Calculated properties

TaVO4 [Pmn21]
functional: SCAN
remark: doubtful: it includes the strain energy of another functional's geometry
formation energy: -2.9 eV per atom

AgPS2 [P4mm, tetragonal]
functional: PBEsol+D3(BJ)
formation energy: -0.2 eV per atom

Zr3In [P63/mmc, hexagonal]
functional: DFT-r2SCAN
formation energy: -0.3 eV per atom

BaSr3Au4Sn4 [C2/m, monoclinic]
functional: DFT-r2SCAN
formation energy: -0.8 eV per atom

PtNi2Si4 [R-3m, rhombohedral]
functional: DFT-r2SCAN
formation energy: -0.5 eV per atom

Y2Au2In [P4/mbm, tetragonal]
functional: DFT-HSE06
remark: doubtful: it includes the strain energy of another functional's geometry
formation energy: -0.9 eV per atom

Ti2V4MoWSi4 [Cm, monoclinic]
functional: MACE-MPA-0 (machine-learned potential)
formation energy: -0.3 eV per atom

In2GaP2As [I4mm]
functional: revTPSS
formation energy: 0.0 eV per atom

HfS2 [P63/mmc, hexagonal]
functional: rev-vdW-DF2
formation energy: -1.5 eV per atom

NiCoGe [I4mm]
functional: DFT-PBEsol
formation energy: -0.1 eV per atom

BaPb4S5 [Immm, orthorhombic]
functional: PET-MAD-S 1.6 (machine-learned potential)
formation energy: -1.1 eV per atom

HfTi3Si2 [Fmm2]
functional: DFT-r2SCAN
formation energy: -0.7 eV per atom

LaPtGe [P63/mmc, hexagonal]
functional: DFT-PBEsol
formation energy: -1.1 eV per atom

Sr3PtAl2InSi2 [Amm2, orthorhombic]
functional: PET-OMAD-S (machine-learned potential)
formation energy: -0.5 eV per atom

Zr2PtS6 [P-3m1, trigonal]
functional: r2SCAN+rVV10
formation energy: -1.4 eV per atom

AgCu2PO4 [I-42m, tetragonal]
functional: RPA@r2SCAN
formation energy: -1.2 eV per atom

PtNi4 [I4/mmm, tetragonal]
functional: r2SCAN+rVV10
formation energy: 0.0 eV per atom

Pb4SnSe2Te3 [Imm2, orthorhombic]
functional: DFT-PBEsol
formation energy: -0.4 eV per atom

NiPd4Se [C2/m, monoclinic]
functional: MACE-MPA-0 (machine-learned potential)
formation energy: 0.0 eV per atom

PbGe11 [C222, orthorhombic]
functional: optB88-vdW
remark: doubtful: it includes the strain energy of another functional's geometry
formation energy: 0.1 eV per atom

Cs2LaInI6 [P4/mmm, tetragonal]
functional: r2SCAN+D3(BJ)
remark: doubtful: it includes the strain energy of another functional's geometry
formation energy: -1.7 eV per atom

Zr4NiPdGe2Si2 [Cm, monoclinic]
functional: DFT-PBEsol
formation energy: -1.0 eV per atom

TaTi3P2 [I4mm, tetragonal]
functional: DFT-PBEsol
formation energy: -1.0 eV per atom

Li2Pt2Ga [Immm]
functional: PET-MAD-S 1.6 (machine-learned potential)
formation energy: -0.6 eV per atom

Mg3Zr2TaZn3Sn3 [P-1, triclinic], P-1 chemical order, 44% hetero-pairs
functional: r2SCAN+rVV10
remark: doubtful: it includes the strain energy of another functional's geometry
formation energy: -0.2 eV per atom

Ge2Si7C [Imm2]
functional: PET-OMat-S (machine-learned potential)
formation energy: 0.2 eV per atom

AlSe [I4/mmm, tetragonal]
functional: DFT-HSE06
remark: doubtful: it includes the strain energy of another functional's geometry
formation energy: -0.6 eV per atom

In6PSb5 [Pmmm]
functional: DFT-r2SCAN
remark: doubtful: it includes the strain energy of another functional's geometry
formation energy: 0.2 eV per atom

TaNbAsP [Cm, monoclinic]
functional: DFT-r2SCAN
formation energy: -0.9 eV per atom

KTaO3 [Pm-3m], started as P4mm
functional: RPA@r2SCAN
formation energy: -2.9 eV per atom
measured: formation enthalpy -1408 kJ/mol (perovskite, powder, calorimetry)

GaSeS [Pmna, orthorhombic]
functional: PET-MAD-S 1.6 (machine-learned potential)
formation energy: -0.6 eV per atom

Tl2TiFCl4 [P4/mmm]
functional: DFT-PBEsol
formation energy: -1.6 eV per atom